How well do first-principles methods describe 6H-PbI2 (P3m1)?

Lattice constant a: lab: 4.557 Å (10-layer polytype, X-ray diffraction) | calculated: PBE+D3(BJ) 4.555 Å; r2SCAN+rVV10 4.56 Å; r2SCAN+D3(BJ) 4.581 Å
Volume: lab: 41.84 Å³/atom (diffraction) | calculated: rev-vdW-DF2 42.44 Å³/atom; PET-OMat-S+D3(BJ) (machine-learned potential) 41.85 Å³/atom; rVV10 42.76 Å³/atom; r2SCAN+D3(BJ) 42.99 Å³/atom; PBE+D3(BJ) 41.92 Å³/atom; DFT-LDA 39.06 Å³/atom; vdW-DF3-opt2 41.88 Å³/atom; MACE-MPA-0+D3(BJ) (machine-learned potential) 42.51 Å³/atom; r2SCAN+rVV10 42.38 Å³/atom
Lattice constant c: lab: 20.937 Å (diffraction); 34.895 Å (10-layer polytype, X-ray diffraction) | calculated: r2SCAN+rVV10 21.19 Å; PBE+D3(BJ) 20.99 Å; r2SCAN+D3(BJ) 21.28 Å